Computed values

crystal & symmetry & system & functional & remark & average volume per atom [Å³ per atom] & measured \\
\hline
HfZrSn$_2$Te$_8$ & I-4m2, No. 119 & - & MACE-MPA-0 (machine-learned potential) & - & 35.6 & - \\
K$_2$Li$_4$BiSb & Pmm2, No. 25 & - & PBEsol & - & 27.6 & - \\
Pb4Bi & P-3m1 & - & PBEsol & - & 30.2 & - \\
Sn$_2$Pb$_2$CGe$_3$ & Pmm2, No. 25 & - & vdW-DF3-opt2 & - & 27.2 & - \\
HfZrCSe & P-6m2, No. 187 & - & rSCAN & - & 16.1 & - \\
L12 CrPd$_3$ & - & -1.5% uniaxial strain parallel to [001] & HSE06 & doubtful & 15.0 & - \\
Ba$_2$CaMgN$_8$ & C2, No. 5 & - & PET-OMat-S (machine-learned potential) & - & 16.6 & - \\
NaInSe2 & P-3m1 & -2% biaxial strain in the (0001) plane & r2SCAN+rVV10 & - & 23.1 & unstrained NaInSe2 (R-3m): volume 23.79 Å³/atom (diffraction) \\
MnGa2S4 & I-4 & - & LDA & - & 20.2 & MnGa2S4 (C2/c): volume 20.77 Å³/atom (diffraction) \\
SrCaHgF$_6$ & Imm2, No. 44 & - & TM & - & 14.7 & - \\
Pb$_5$Ge$_2$Si$_3$ & R3m, No. 160 & - & r2SCAN & - & 28.8 & - \\
VSnO$_2$ & R-3m, No. 166 & - & HSE06 & - & 13.6 & - \\
TaCuRhZn & I-4m2, No. 119 & - & SevenNet-l3i5 (machine-learned potential) & - & 14.4 & - \\
Rb$_2$K$_2$HgP$_2$ & R-3m, No. 166 & - & PET-MAD-S 1.6+D3(BJ) (machine-learned potential) & - & 36.8 & - \\
tetragonal CHN & I4mm, No. 107 & 1.5 GPa & r2SCAN+D3(BJ) & - & 11.2 & - \\
Sr$_2$RuGa & R3m, No. 160 & 1.5 GPa & HSEsol & - & 30.3 & - \\